compound	symmetry	case	lab value	method	remark	result
Rb₂GeSe₃	C2/m, #12	-	-	PBE	-	directionally averaged hole effective mass (harmonic mean) 1.566 m₀
ZrTi₃O₈	P-4m2, #115	-2.4% equibiaxial strain in (110)	-	GFN1-xTB (tight binding)	-	average volume per atom 10.7 Å^3/atom
KAgMnS₂	I-4m2, #119	-	-	PET-OMat-S (machine-learned potential)	not the ground state	bulk elastic modulus 28 GPa
P-gold(I) bromide	-	-2.4% equibiaxial strain in (001)	unstrained AuBr (P42/ncm): volume = 28.02 Å³/atom (diffraction)	PBE+D3	-	average volume per atom 25.8 Å^3/atom
CoTa2O6	P42/mnm	spins alternating (001) planes	CoTa2O6 (trirutile, P42/mnm): band gap = 3.22 eV (powder, UV-Vis diffuse reflectance)	PBEsol0	-	calculated bandgap 4.44 eV
CoNi₂Si₆	Immm, #71	-1.5% equibiaxial strain in (001)	-	GFN1-xTB (tight binding)	-	average volume per atom 14.2 Å^3/atom
LaCuS₂	P2₁/c, #14	uniaxially strained by -2% along [010]	-	PBEsol	-	first-shell La bond distance (max.) 3.462 Å; mean ε_trans 0.726 %
Mg₃Zn₅Te₈	Pmm2, #25	Pmm2 ordering, 25% unlike pairs	-	r2SCAN	-	average volume per atom 30.4 Å^3/atom
HfSi₅N₈	Pm, #6	-	-	AM05	-	directionally averaged hole effective mass (harmonic mean) 1.119 m₀
NaBaHfBiO₆	F-43m, #216	-2.25% axial strain along [110] at fixed cross-section	-	r2SCAN	-	strain energy 6.521 meV/atom; longitudinal stress in uniaxial tension (+) or compression (−) -6.547 GPa
cubic BTO	Pm-3m, #221	-	volume = 13.14 Å³/atom (298 K, diffraction)	r2SCAN	-	average volume per atom 12.9 Å^3/atom
BaFCl	P4/nmm, #129	-	-	LDA	-	calculated Eg (direct) 5.071 eV
Mg₂Cd₂SSeTe₂	Pmm2, #25	-	-	r2SCAN	-	E_form -0.96 eV atom⁻¹
CdInAlO4	R3m	+2% uniaxial strain along [0001]	-	PET-OMAD-S (machine-learned potential)	-	strain energy 2.928 meV/atom; longitudinal stress in uniaxial tension (+) or compression (−) 3.854 GPa
trigonal selenium	P3₁21, #152	+3% equibiaxial strain in (0001)	-	MACE-MPA-0+D3(BJ) (machine-learned potential)	-	strain energy 3.877 meV/atom; mean in-plane stress σ∥ (positive = tensile) 0.705 GPa
IrHf₂VO₈	Cmm2, #35	-	-	r2SCAN	-	D_calc 8.886 g/cc; mean nearest-neighbour distance 1.943 Å; cell length a 6.639 Å; b lattice parameter 6.687 Å; length of lattice vector c 6.130 Å; mean V-site bond distance (CN = 6) 1.905 Å